First-principles data

Formula	Space group	System	Theory	Remark	Result	measured
Hg2SnSe2Te	Imm2	-	PBE	-	DOS within ~0.2 eV of E_F 0.303 states/eV per atom	-
L12 PdCu3	Pm-3m	-2% biaxial strain in the (001) plane	PBEsol	-	volume 12.0 Å³ per atom	unstrained PdCu3 (Pm-3m): volume 12.56 Å³/atom (diffraction)
Mo4S3Se2Te3	Pm	+3% biaxial strain in the (001) plane	GLLB-SC	doubtful	electron effective mass m* 0.63 mₑ	-
Sn3SiO8	Cmmm	Pmmm order with 50% unlike pairs	rigid-ion Morse (force field)	-	energy relative to the Immm ordering -15.40 meV atom⁻¹	-
InGaAs2	R-3m	+1.6% biaxial strain in the (0001) plane	PET-OMat-S (machine-learned potential)	-	volume 21.9 Å³ per atom	-
Ge7C	P-43m	-	r2SCAN	-	DOS within ~0.2 eV of E_F 0.070 states/eV per atom	-
TiNbGe2	Cmmm	at 7.5 GPa	r2SCAN	-	volume 15.6 Å³ per atom	-
In2TeS	R-3m	at 1 GPa	PBEsol	-	cell parameter a 4.148 angstrom; unit-cell parameter c 19.91 angstrom; density ρ 6.539 g/cc; mean NN distance 2.865 angstrom; smallest first-neighbour distance of tellurium 3.020 angstrom; largest Te–ligand distance in the first coordination shell 3.020 angstrom	-
GaAlN2	Pmn21	+1.5% biaxial strain in the (100) plane	GLLB-SC	-	calculated E_g (direct) 4.277 eV	-
RhFe4	R-3m	-	PET-OMat-S (machine-learned potential)	-	volume 11.7 Å³ per atom	-
WMoSeTe3	P3m1	+1.5% shear strain between [11-20] and [1-100]	rev-vdW-DF2	-	elastic strain energy 0.937 meV atom⁻¹; shear stress 0.835 GPa	-
alpha-AlF3	-	-	PBEsol	doubtful	harmonic average of the effective mass of holes over crystal directions 4.960 mₑ	-
SnGeS2	Pmn21	-	GW (G₀W₀@PBE)	-	calculated energy band gap 1.03 eV	-
H2MnO2	-	nanosheet, +1% biaxial strain in its plane	PBEsol	-	vertical distance between the top and bottom atoms 4.033 angstrom; smallest first-neighbour distance of manganese 2.182 angstrom; largest Mn–ligand distance in the first coordination shell 2.182 angstrom	-
ZnSiN2	P-6m2	-	LDA	-	formation energy from the elements -0.10 eV per atom	-
hexagonal WO3	P6/mmm	-	PBE0@PBE	-	calculated energy band gap 2.83 eV	WO3 (hexagonal, P6/mmm): optical gap 3.17 eV (nanostructure, hydrothermal nanosheet film grown with 20% ethanol, UV-Vis Tauc plot)